2H-aluminum monophosphide | r2SCAN meta-GGA (remark: doubtful: it includes the strain energy of another functional's geometry) | enthalpy of formation: -0.75 eV per atom [lab value: AlP (F-43m): formation enthalpy -160 kJ/mol (298 K, thermochemical tables)]
orthorhombic germanium(II) sulfide in Pnma, 2D sheet, 3 layers | LDA+SOC | calculated minimum vertical band gap: 1.268 eV [lab value: bulk GeS (Pnma): smallest direct gap 1.6 eV (single crystal, room-temperature absorption)]
monoclinic HfO2 in P21/c | SevenNet-0 (machine-learned potential) | atomic volume: 11.6 Å³ per atom [lab value: volume 11.53 Å³/atom (diffraction)]
trigonal ThNiIn in P31m | r2SCAN meta-GGA | unit-cell parameter a: 7.328 angstrom | c: 4.148 angstrom
PtPdTe4 in P21/c | PET-OMAD-S (machine-learned potential) | lowest ω_opt(Γ) (< 0 if imaginary): 46.19 1/cm
rhombohedral MgB₂TiO₆ in R3̄ | DFT (PBEsol) | unit-cell parameter a: 4.656 angstrom | c: 14.52 angstrom
NiAs-type SnCu | DFT (PBEsol) | atomic volume: 18.3 Å³ per atom [lab value: volume 19.33 Å³/atom (diffraction)]
tetragonal SnPb₂Ge₃(100) in I4̄m2, 9.0 Å film | DFT (PBE) | workfunction: 4.30 eV
MnPS3 in C2/m | HSE06 hybrid DFT (remark: not the ground state) | net spin moment: 1.00 Bohr magnetons per atom
beta-disodium disulfide(112̄0), 4.5 Å film | SevenNet-l3i5 (machine-learned potential) | specific surface energy: 0.31 J/m²
bcc molybdenum(110), 8.8 Å film | DFT (PBE) | N(E) within ~0.2 eV of EF: 0.909 states/eV per atom
monoclinic Pt₄Se₇Te in Cm | PBE+D3(BJ) | atomic volume: 20.3 Å³ per atom
orthorhombic TiMo₂Si₆ in C222 | DFT (PBE) | enthalpy of formation: -0.50 eV per atom
Ga3B4As7 in Cm, neutral As vacancy (site 5 of 7), 42-atom cell | DFT (PBEsol) (remark: doubtful: the moment doesn't fit the electron count, so bands are partly filled on this k-mesh) | total magnetic moment per cell: 1.409 Bohr magnetons | largest on-site spin moment: 0.262 Bohr magnetons
monoclinic GeSiO₄(010) in P2₁/c, 4.4 Å film | HSE06@PBE | calculated minimum vertical band gap: 4.822 eV
ferrite (elemental iron), (001) slab, 8.5 Å film | EAM (force field) | specific surface energy: 1.69 J/m² [lab value: Fe (Im-3m): mean surface energy 2 J/m² (rounded value)]
L12 Fe3Pt in Pm-3m, (111) surface, 4.3 Å film | DFT (PBE) | mean NN distance: 2.609 angstrom | slab thickness between the outermost nuclei: 2.172 angstrom | min. internuclear distance: 2.596 angstrom
MgZn4S5 in R3m, (11-20) surface, 3.9 Å film | HSEsol | E_vac − E_CBM: 2.84 eV
AuZnGa in P31m, Cu substituting for Au (next to 6 Ga and 3 Zn), 1 in 9 | PET-OMat-S (machine-learned potential) | substitution energy E_sub: 0.26 eV
CaF2-type PtGa₂ | DFT-LDA (remark: doubtful) | N(E) within ~0.4 eV of EF: 0.373 states/eV per atom
filled skutterudite EuRu₄P₁₂, neutral antisite Ru on the P sublattice, 34-atom cell | DFT-LDA | mean radial displacement of the defect's first coordination shell (positive outward): 0.028 angstrom | maximum change in position of a host atom: 0.186 angstrom
tetragonal Sr₂HfSnO₆(100) in I4/m, 8.7 Å film | DFT (PBE) | calculated bandgap energy: 2.45 eV
trigonal Ga₄P₃As in P3m1, Ge on the As site, 1 in 4 | MS2 (remark: doubtful: the moment doesn't fit the electron count, so bands are partly filled on this k-mesh) | total magnetic moment per cell: 0.553 Bohr magnetons | largest on-site spin moment: 0.059 Bohr magnetons
monoclinic CdZnCl₄ in C2/m, 2D sheet, 3 layers | DFT-LDA | valence band maximum below the vacuum level: 8.08 eV